DFT results

Task: estimate the PBEsol+D3 result for AgIn₂AsS₂ (space group I4̄m2).
Answer: volume 25.1 Å³ per atom

In the lab, SnO2 (P42/mnm) shows a volume of 11.97 Å³/atom (diffraction).
Task: estimate the DFT (r2SCAN) result for rutile SnO2 (space group P42/mnm).
Answer: volume 12.1 Å³ per atom

Q: What does DFT (PBEsol) give for FeNi₃Al₄ (space group P4/mmm) (+2.4% biaxial strain in (100), no Poisson relaxation)?
A: The density of states within about 0.2 eV of the Fermi level is 0.612 states/eV per atom, the energy relative to the unstrained cell is 15.72 meV/atom and the mean in-plane stress, positive in tension is 8.453 GPa.

Task: estimate the PET-OMat-S+D3(BJ) (machine-learned potential) result for In₈As₇Sb (space group P4̄m2).
Answer: formation energy -0.14 eV per atom

Task: estimate the PET-OMAD-S (machine-learned potential) result for BSi₂As (space group I4̄2d).
Answer: volume 16.1 Å³ per atom

Q: What does MS-B86bl give for Ca₃FeCu₂O₆ (space group C2/m)?
A: The magnetic moment is 0.29 μB per atom.

As measured, unstrained ZrRh3 (Cu3Au type, Pm-3m) has a = 3.921 Å.
Task: estimate the DFT (r2SCAN) result for L12 ZrRh₃ (+3.6% equibiaxial strain in (111)).
Answer: lattice constant a 3.997 Å, density 10.42 g/cm³, mean distance to the nearest neighbour 2.773 Å, shortest distance from Zr to its first shell of neighbours 2.773 Å, longest distance from Zr to its first shell of neighbours 2.878 Å and strain normal to the (111) plane -2.121 %

Task: estimate the PBEsol+DMFT result for NiCuPb₂ (space group P3̄m1).
Answer: largest lasting moment of a d shell in the paramagnet 0.082 μB, largest instantaneous moment of a d shell 0.972 μB and mass enhancement of the quasiparticles 1.201

Q: What does r²SCAN+rVV10 give for KNa4CuO2Se (space group P4/mmm)?
A: The hole mass (harmonic mean over directions) is 2.041 m_e.

Task: estimate the PET-OMat-S (machine-learned potential) result for Li₃CeBi₂ (space group P3̄m1) (+1.5% equibiaxial strain in (101̄0)).
Answer: energy relative to the unstrained cell 2.470 meV/atom and mean in-plane stress, positive in tension 1.065 GPa

Task: estimate the PET-OMat-S (machine-learned potential) result for SrMgSSe (space group R3m).
Answer: mean lattice thermal conductivity at 300 K 2.101 W/(m K), lattice thermal conductivity across the c axis at 300 K 1.919 W/(m K), lattice thermal conductivity along the c axis at 300 K 2.464 W/(m K) and mean lattice thermal conductivity at 300 K with a single isotope of each element 2.118 W/(m K)

Task: estimate the DFT (PBEsol) result for Mg₄SSe₃ (space group Pm3̄m) (uniaxial [001] strain of -1.5%, laterally clamped) (remark: without LO-TO splitting).
Answer: highest zone-center phonon 270 cm⁻¹

Task: estimate the hybrid DFT (HSE06) result for TlInSe₂O₆F₂ (space group Pm).
Answer: electron effective mass 0.59 electron masses

When LaOF (R-3m) is measured, the volume is 15.96 Å³/atom (diffraction).
Task: estimate the B1WC result for cubic LaOF (space group F4̄3m).
Answer: volume 15.3 Å³ per atom

Q: What does HSE12+SOC give for purple plague (AuAl₂) (remark: without LO-TO splitting)?
A: The highest zone-center phonon is 264 cm⁻¹.

Task: estimate the DFT (PBEsol) result for La₂Ir₂Ni (space group Immm) (+1.5% equibiaxial strain in (001)).
Answer: lowest optical phonon at the zone centre (negative if imaginary) 70.07 cm⁻¹